Computed values

* Rb2MnCl5 in P4/mmm, no. 123, element: Mn: PBEsol+U+V (U and V by linear response) maximum local magnetic moment (PBEsol+U+V) 3.95 μ_B
* Na2CoTiO4 in Imma, no. 74: DFT-r2SCAN spin polarisation of the current along its most favourable direction 0.0 %, largest altermagnetic band splitting 0.00 eV, mean altermagnetic band splitting 0.000 eV, energy of the lowest non-altermagnetic order relative to the lowest altermagnetic order -2.2 meV per magnetic atom
* LuCrSe3 in Pnma: r2SCAN+rVV10 total magnetic moment per atom 0.60 μB per atom
* Co8H in P-3m1, no. 164: DFT-r2SCAN volume 9.8 A^3/atom
* Rb2AuSb in Cmcm, no. 63: r2SCAN+rVV10 bulk elastic modulus 19 GPa
* magnesium nitride chloride (Mg2NCl) in R-3m, no. 166: evGW0 from r2SCAN lowest direct quasiparticle bandgap at the evGW₀ level 4.58 eV
* Na3In3Te2Se4 in R3m, no. 160: DFT-r2SCAN total magnetic moment per atom 0.00 μB per atom
* VCr in Cmmm, no. 65: DFT-r2SCAN maximum local moment m_max 1.87 μ_B, saturation magnetization 0.00 T, magnitude of the spin polarisation of the Fermi-level density of states 0.0 %, energy change from FM to the most stable non-FM ordering -20 meV per magnetic atom
* Cs2CuMoF6 in Fm-3m, no. 225: r2SCAN+U crystal density 5.35 g cm⁻³
* Pt4B3 in Cm, no. 8: DFT-PBE rigidity modulus 47 GPa, Young's modulus E 132 GPa
* MgSiF6 in Fm-3m: PBE0 volume 12.3 A^3/atom
* GeSiH6Br2 in P-1, no. 2: r2SCAN+D4 calculated VBM–CBM gap 4.96 eV
* InAlS2 in I4/mcm: r2SCAN+rVV10 volume 22.3 A^3/atom
* SrCu2SiS4 in I-42m, no. 121: DFT-r2SCAN formation energy -1.03 eV atom⁻¹
* K12Fe24O41 in Cm: r2SCAN+U formation energy -1.71 eV atom⁻¹
* HoMoBS in P63mc: DFT-PBE crystal density 7.96 g cm⁻³, energy relative to competing phases 587 meV per atom, DOS(EF) 0.41 per eV per atom
* ytterbium hexaboride (YbB6) in Pm-3m, no. 221: DFT-PBE total magnetic moment per atom 0.00 μB per atom
* CaAl2O(BO3)2 in R-3c, no. 167: DD-r2SCANH calculated VBM–CBM gap 9.09 eV
* ZnPt(CN)6 in Fm-3m: r2SCAN+rVV10 total magnetic moment per atom 0.00 μB per atom
* HfReSi in P-62m, no. 189: DFT-PBE crystal density 13.68 g cm⁻³, energy relative to competing phases -187 meV per atom, atomization energy per atom 7.03 eV atom⁻¹, DOS(EF) 0.24 per eV per atom
* NiP in I4/mmm, no spin: r2SCAN+rVV10 crystal density 4.93 g cm⁻³, atomization energy per atom 4.60 eV atom⁻¹, DOS(EF) 0.666 per eV per atom
* CsCuF4 in I4/mcm, no. 140: DFT-HSE06 maximum local moment m_max 1.27 μ_B, saturation magnetization 0.00 T
* Sr2CoO3F in C2221, no. 20: DFT-r2SCAN maximum local moment m_max 2.64 μ_B, saturation magnetization 0.00 T, energy change from FM to the most stable non-FM ordering -118 meV per magnetic atom; vs lab value: Sr2CoO3F (alloy, I4/mmm): ordered moment = 3.18 μB (for Co, 3 K, neutron powder diffraction)
* Cs2Ag2HfS4 in C222: r2SCAN+rVV10 volume 28.5 A^3/atom